Cs₂CoPd₂Se₄ (Fmmm); r2SCAN+rVV10; volume 28 Å³ per atom
Y₈P₃NSe₃ (R-3m); r2SCAN; volume 24 Å³ per atom
YAlGe (Cmcm); r2SCAN; volume 20 Å³ per atom [experimental value: volume = 20.31 Å³/atom (diffraction)]
AgPtScO₄ (Imma); r2SCAN; volume 13 Å³ per atom